## YScAlInN₄ (Pmm2, orthorhombic)
GGA-PBE results
mean distance from Al to its 6 nearest neighbours: 2.279 Å

## W2Si3Ge (Amm2), (010) surface, 6.9 Å film
optB86b-vdW results
remark: doubtful
density of states within about 0.2 eV of the Fermi level: 0.653 states/eV per atom

## Hf₄Zr₂Se₇S₅, 2D form
RPBE results
remark: doubtful: it includes the strain energy of another functional's geometry
energy of mixing from Hf2ZrS6 and Hf2ZrSe6 as such sheets: -0.876 meV/atom

## TaNbN₂ (Pm, monoclinic), neutral N vacancy (V_N) (site 3 of 6), 24 atoms per supercell, pure elements as reference
SevenNet-l3i5 (machine-learned potential) results
formation energy: 3.71 eV

## TaNb₂C₃(001) slab (I4/mmm, tetragonal), film 6.7 angstroms in thickness
PBEsol+SOC results
density of states within about 0.2 eV of the Fermi level: 0.381 states/eV per atom

## 2H-silicon, neutral interstitial Li atom (Liᵢ), 48 atoms per supercell, pure elements as reference
MS2 results
remark: doubtful: it includes the strain energy of another functional's geometry
formation energy: 0.62 eV

## GeSiO4 (P-421m), neutral O vacancy (next to 2 Ge and 1 Si), 24-atom cell, from the pure elements
PBEsol+D3(BJ) results
remark: doubtful: it includes the strain energy of another functional's geometry
formation energy: 4.94 eV

## Si2GeC (Cm)
optB88-vdW results
density of states within about 0.2 eV of the Fermi level: 0.122 states/eV per atom

## rock salt silver chloride(001) slab, film 14.0 angstroms in thickness
HSE06@PBE results
calculated band gap: 2.50 eV
expt.: bulk AgCl (NaCl structure, Fm-3m): band gap = 3.25 eV (indirect, at low temperature)

## BaSrZr₂O₆ (I4̄2m, tetragonal)
GGA-PBEsol results
remark: doubtful: it includes the strain energy of another functional's geometry
formation energy: -3.38 eV/atom

## Sr₂ZrSnO₆(100) slab (P4/mbm, tetragonal), film 11.6 angstroms in thickness
r²SCAN results
ionization energy: 6.25 eV

## Cs2PtF6 (Fm-3m), O substituting for F, 16.7% O
GGA-PBEsol results
net spin moment of the cell: 1 μB
largest spin moment on one atom: 0.506 μB

## Pd₂SiGe(010) slab (Pmc2₁, orthorhombic), film 18.5 angstroms in thickness
GGA-PBEsol results
density of states within about 0.2 eV of the Fermi level: 0.379 states/eV per atom

## Ti₃Ta₃Al₂C₄ (P3m1, trigonal), substitutional Ge on the Al site (Ge_Al) (next to 6 Al and 6 Ta), 1 of 8 replaced
GGA-PBE results
lattice constant a: 3.099 Å
lattice constant c: 18.71 Å
mean distance from the doped site to its 12 nearest neighbours: 2.968 Å
change in volume per atom: -0.253 %

## α-vanadium pentoxide
HSE results
calculated smallest direct gap: 3.611 eV
expt.: smallest direct gap = 2.3 eV (powder, diffuse reflectance)

## Ga₃AlO₆ (Cm, monoclinic), neutral Ga vacancy (V_Ga) (site 1 of 3), 30 atoms per supercell
r²SCAN+D3(BJ)-ATM results
net spin moment of the cell: 3 μB
largest spin moment on one atom: 0.533 μB